First-principles data

| formula | space group | case | method | remark | result | measured |
|---|---|---|---|---|---|---|
| anatase-type zirconium(IV) oxide | - | ε_biax = +2% in the (001) plane, all other strains zero | DFT-PBEsol | without LO-TO splitting | top zone-centre optical mode 558 cm⁻¹ | unstrained ZrO2 (monoclinic, P21/c): highest zone-centre phonon 757 cm⁻¹ (highest Raman-active mode, Raman spectroscopy) |
| copper chromium disulfide | R3m, #160 | (0001) biaxial strain, ε = +3% | PBEsol+U | - | largest single-site spin moment (m_max) 3.193 Bohr magnetons | unstrained CuCrS2 (R3m): ordered moment 2.37 μB (for Cr, by neutron diffraction) |
| Al₂CuCo | P4/mmm, #123 | at 2.5 GPa | DFT-PBEsol | - | ΔV/V0 -1.526 % | - |
| Mo₃W₄ | Fmm2, #42 | (001) biaxial strain, ε = -1% | PET-OMAD-S (machine-learned potential) | - | cell volume per atom 15.4 Å³ per atom | - |